First-principles data

Q: What does DFT (LDA) give for Ag1 As1 O3(110) surface [C2/m, #12] (thickness t = 8.2 Å)?
A: The electron affinity (EA) is 5.14 eV.

Q: What does DFT-PBEsol give for Rh4 Y3 Zr1 [P4/mmm, #123]?
A: The density of states within about 0.4 eV of the Fermi energy is 0.603 states/eV per atom.

Task: estimate the DFT-HSE06 result for Al3 Au1 Hf1 Ni1 Pt1 Zr2 [Imm2, #44].
Answer: formation energy per atom -0.86 eV per atom

Task: estimate the HSE06+D3(BJ) result for a Gd_V center (9-fold site) in beta-V2O5 (1 of 8 replaced).
Answer: theoretical largest energy gap near the Fermi level 2.472 eV, theoretical highest occupied to lowest unoccupied eigenvalue gap 2.472 eV, net spin magnetic moment per cell 7 Bohr magnetons and largest atomic spin magnetic moment 6.847 Bohr magnetons
As measured, undoped V2O5 (orthorhombic layered (Pmmn)) has an optical gap of 2.38 eV (optical reflectance).

Task: estimate the r2SCAN50 result for ordered Ga0.125Al0.875As [Pmm2, #25].
Answer: theoretical E_gap 4.13 eV

Q: What does DFT-HSE06 give for a neutral Pb_i center in ordered Sr0.5Ca0.5PbTe2 [P2/m, #10] (32-atom supercell, elemental reference states) (remark: doubtful: it includes the strain energy of another functional's geometry)?
A: The formation energy E_f is 2.42 eV.

Q: What does DFT-HSE06 give for the (010) surface of CaMgNi2In4 [Amm2] (6.3 Å film)?
A: The theoretical E_gap is 0.00 eV.

Task: estimate the AM05 result for a La_Ca center in Ca2 In1 Ni4 Sb3 [C222, #21] (1 of 6 replaced) (remark: doubtful: it includes the strain energy of another functional's geometry).
Answer: energy of substitution -0.80 eV

Task: estimate the DFT-PBEsol result for Ga2 Ge1 O4 [Ama2, #40].
Answer: theoretical largest energy gap near the Fermi level 3.301 eV and theoretical highest occupied to lowest unoccupied eigenvalue gap 3.301 eV

Task: estimate the DFT-HSE06 result for LaNi2Ga [P63/mmc] (remark: doubtful: it includes the strain energy of another functional's geometry).
Answer: formation energy per atom -0.54 eV per atom

Task: estimate the DFT-HSE06 result for Br substituting for Se (site 1 of 2) in Pb7S2Se3Te2 [P-1] (1 in 6).
Answer: energy of substitution 0.19 eV

Task: estimate the DFT (LDA) result for Au2 Cu1(001) surface [I4/mmm, #139] (thickness t = 22.9 Å).
Answer: work function φ 5.38 eV